First-principles data

crystal, space group, system, method, remark, result, experimental value
TaNO, #109, "neutral v_Ta center, 30-atom cell", HSE06 hybrid DFT, -, calculated widest gap near the Fermi level 1.877 eV; calculated gap between filled and empty levels 1.877 eV; net spin moment of the cell 3 μB; largest spin moment on one atom 1.512 μB, undoped TaNO (P21/c): band gap 2.5 eV (approximate value)
MnLa4OSe6, #186, -, HSE06 hybrid DFT, -, calculated widest gap near the Fermi level 2.716 eV; calculated gap between filled and empty levels 2.716 eV; largest spin moment on one atom 4.480 μB, -
Ca2LiNTe, #123, "neutral Cu_i center, 30-atom cell", HSE06 hybrid DFT, -, calculated widest gap near the Fermi level 1.177 eV; calculated gap between filled and empty levels 0.000 eV, -
MgSb2P2O10, #1, -, GGA-PBEsol, -, calculated widest gap near the Fermi level 2.135 eV; calculated gap between filled and empty levels 2.135 eV, -
wolframite-type scandium tantalate, -, "Pt_Sc center, 12.5% Pt", r²SCAN+D3(BJ)-ATM, doubtful, calculated widest gap near the Fermi level 1.433 eV, -
Hg3Zn3S4Se2, Cm, "Ga substituting for Hg (site 2 of 3), 1 in 9", mBEEF, -, calculated widest gap near the Fermi level 0.769 eV; calculated gap between filled and empty levels 0.000 eV, -
galena (lead sulfide), -, "Sc_Pb center, 1 in 27", r2SCAN meta-GGA, -, calculated widest gap near the Fermi level 0.860 eV; calculated gap between filled and empty levels 0.000 eV, "undoped PbS (cubic, Fm-3m): band gap 0.41 eV (298 K)"
ZnCu2Sr2O2Se2, #139, -, DFT-LDA, -, calculated widest gap near the Fermi level 0.469 eV; calculated gap between filled and empty levels 0.469 eV, "band gap 2.16 eV (powder, diffuse reflectance)"
CuInCr4S8, F-43m, "Cl substituting for S (next to 3 Cr and 1 In), 1 in 16", HSE06 hybrid DFT, "doubtful: the moment doesn't fit the electron count, so bands are partly filled on this k-mesh", calculated widest gap near the Fermi level 1.093 eV; calculated gap between filled and empty levels 0.000 eV; net spin moment of the cell 24.75 μB; largest spin moment on one atom 3.284 μB, -
Zn5CdSe3Te3, #8, "P_Se center (site 2 of 3), 1 in 9", HSE06 hybrid DFT, -, calculated widest gap near the Fermi level 1.840 eV; calculated gap between filled and empty levels 0.000 eV, -
Al3GaPAs3, #156, "Sb_P center, 1 in 4", r2SCAN meta-GGA, -, calculated widest gap near the Fermi level 1.482 eV; calculated gap between filled and empty levels 1.482 eV, -
layered lithium niobite, -, "Pt_Li center, 1 in 8", HSE06 hybrid DFT, -, calculated widest gap near the Fermi level 1.954 eV; calculated gap between filled and empty levels 0.000 eV, -
Al2GaInP4, #25, -, SCAN0, -, calculated widest gap near the Fermi level 3.027 eV; calculated gap between filled and empty levels 3.027 eV, -
ScKS2, #166, "Cl_S center, 1 in 14", HSE06 hybrid DFT, -, calculated widest gap near the Fermi level 2.957 eV; calculated gap between filled and empty levels 0.000 eV, -
Cu2RbFrTe2, #8, "Mn_Cu center (site 1 of 2), 1 in 12", r²SCAN+rVV10, -, calculated widest gap near the Fermi level 0.326 eV; calculated gap between filled and empty levels 0.138 eV, -
Sb2S3, -, "neutral Sb-on-S antisite (3-fold site) in a sheet, 30-atom cell", r2SCAN meta-GGA, -, calculated widest gap near the Fermi level 1.037 eV; calculated gap between filled and empty levels 0.000 eV, -